Calculated properties

| Crystal | Space group | System | Theory | Remark | Result | measured |
|---|---|---|---|---|---|---|
| trigonal Co4Pd3Ni3 | P3m1 | under uniaxial strain of +2% in the [11-20] direction | SevenNet-l3i5 (machine-learned potential) | - | volume 13 Å³ per atom | - |
| cubic ZrPdCuTl | F-43m | at the lattice parameters of ZrPdAuTl | LAK | - | density of states within about 0.2 eV of the Fermi level 0.387 states/eV per atom; mean Fermi velocity 5.133 10⁵ m/s | - |
| orthorhombic Mo2Co3Al | Cmmm | at a pressure of 4 GPa | r2SCAN | - | lattice constant a 4.177 Å; lattice constant b 12.94 Å; lattice constant c 2.688 Å; density 9.046 g/cm³; mean distance to the nearest neighbour 2.412 Å; shortest distance from Al to its first shell of neighbours 2.315 Å | - |
| orthorhombic bismuth(III) selenide | Pnma | - | PBEsol | - | mean electron mass 0.19 electron masses | Bi2Se3 (R-3m): electron mass 0.16 m_e (density-of-states, from transport, extrapolated to band edge) |
| triclinic C10H12N2O8S2 | P-1 | at a pressure of 1.5 GPa | PET-OMAD-S+D3(BJ) (machine-learned potential) | without LO-TO splitting | top optical phonon 3175 cm⁻¹ | - |
| trigonal Ce2AgAuSi2 | P3m1 | - | mBEEF | doubtful: the run may have ended in a false, metastable or unconverged electronic or spin state | density of states within about 0.2 eV of the Fermi level 1.616 states/eV per atom; spin polarisation near the Fermi level 95.35 %; largest spin moment on one atom 0.892 μB | - |
| rhombohedral calcium telluride | R-3m | - | HSE12s | - | computed band gap 3.0 eV | CaTe (Fm-3m): optical gap 4.1 eV |
| Al7P2As2Sb3 | R3m | - | MACE-MPA-0 (machine-learned potential) | - | volume 25 Å³ per atom | - |
| Fe2Pt3Pd2 | C2/m | spins up-up-down | WC | - | net moment 0.3 μB per atom | - |
| tetragonal cadmium silicon phosphide | I-42d | - | PBEsol | - | mean electron mass 0.34 electron masses | - |
| Y3GaO6 | Cmc21 | at 10 GPa | HSE06 | - | computed smallest direct gap 5.772 eV; median energy of the optical transitions 11.37 eV | Y3GaO6 (Cmc21) at ambient pressure: band gap 5.49 eV (powder, UV-visible absorption) |
| tetragonal TaMnCo2 | P4/mmm | magnetic moments in a 120° spiral | BLYP | doubtful | largest spin moment on one atom 1.574 μB | - |
| cubic MnRu2Sb | Fm-3m | - | optB86b-vdW+SOC | - | density of states within about 0.2 eV of the Fermi level 0.651 states/eV per atom; largest spin moment on one atom 3.409 μB; largest orbital moment on one atom, in size 0.036 μB | ordered moment 4.4 μB (for Mn, neutron diffraction) |
| B20-type manganese monogermanide | - | under uniaxial strain of +1.5% in the [001] direction | LDA | - | net moment 1.0 μB per atom | unstrained MnGe (B20, P213): saturation moment per atom 0.95 μB (in a saturating field, 5 K, approximate; field-induced technical saturation above about 13 T, helimagnet, magnetization curves) |
| monoclinic C14H8Se2 | P2_1/c | at a pressure of 6 GPa | HSE06+D3 | - | change in volume -22.82 % | - |
| tetragonal MgFePd6 | P4/mmm | - | PET-OMat-S (machine-learned potential) | - | shear modulus (Hill average) 49.47 GPa; Young's modulus (Hill average) 132.4 GPa; elastic constant C11 170.5 GPa; elastic constant C12 119.3 GPa; elastic constant C13 119.1 GPa; elastic constant C33 171.3 GPa | - |
| monoclinic Mg2Zn5STe6 | Cm | - | PET-MAD-S 1.6 (machine-learned potential) | - | shear modulus (Hill average) 21.00 GPa; Young's modulus (Hill average) 54.55 GPa; Poisson's ratio (Hill average) 0.299; longitudinal speed of sound in a polycrystal 3.867 km/s; transverse speed of sound in a polycrystal 2.071 km/s; elastic Debye temperature 225.6 K | - |
| orthorhombic MnFeCo2Ge2 | Pmc2_1 | - | r2SCAN | doubtful: it includes the strain energy of another functional's geometry | energy of formation -0.1 eV per atom | - |
| triclinic PdO2F5 | P1 | at a pressure of 0.5 GPa | r2SCAN+D3(BJ) | - | lattice constant a 3.973 Å; lattice constant b 4.738 Å; lattice constant c 6.160 Å; density 4.017 g/cm³; mean distance to the nearest neighbour 1.730 Å; change in volume -1.437 % | - |
| rhombohedral ordered CdHf0.5Ti0.5O3 | R3 | under uniaxial strain of +1.5% in the [0001] direction | HSE06 | - | mean electron mass 0.71 electron masses | - |
| hexagonal Ta4Co3 | P6/mmm | - | MACE-MPA-0 (machine-learned potential) | - | lowest optical phonon at the zone centre (negative if imaginary) 77.20 cm⁻¹ | - |
| rhombohedral CoRhCl6 | R-3 | at a pressure of 6 GPa | r2SCAN | doubtful: the run may have ended in a false, metastable or unconverged electronic or spin state | change in volume -9.558 % | - |
| orthorhombic ZrRhPdPt | Pmmm | - | r2SCAN | - | volume 16 Å³ per atom | - |
| orthorhombic FeCoNi3 | Cmcm | - | EAM (force field) | without LO-TO splitting | top optical phonon 313 cm⁻¹ | - |
| VMo2TaTe8 | P3m1 | - | r2SCAN | doubtful: the average over energy may be far from the value at the Fermi level itself, and can even change the other way | density of states within about 0.4 eV of the Fermi level 0.278 states/eV per atom | - |
| SrAu2Ga2 | P4/nmm | - | LDA | - | volume 20 Å³ per atom | - |
| ordered InBr0.5I0.5 | - | freestanding sheet | PBEsol | doubtful | electron affinity 5.1 eV | - |
| HgZn3Se4 | P-4m2 | - | PBEsol | without LO-TO splitting | top optical phonon 229 cm⁻¹ | - |
| tetragonal CuLi8 | I4/mmm | - | BEEF-vdW | - | density of states within about 0.2 eV of the Fermi level 0.451 states/eV per atom | - |
| orthorhombic Al2BAs3 | Imm2 | sheared by +2.25% between the [001] and [100] axes | PBEsol | - | mean distance to the nearest neighbour 2.209 Å; shortest distance from As to its first shell of neighbours 2.082 Å; longest distance from As to its first shell of neighbours 2.464 Å | - |
| trigonal Au3In2 | P-3m1 | - | r2SCAN | - | energy of formation -0.2 eV per atom | - |
| MgNbO3 | Cmcm | - | PBEsol | - | density of states within about 0.2 eV of the Fermi level 0.157 states/eV per atom | - |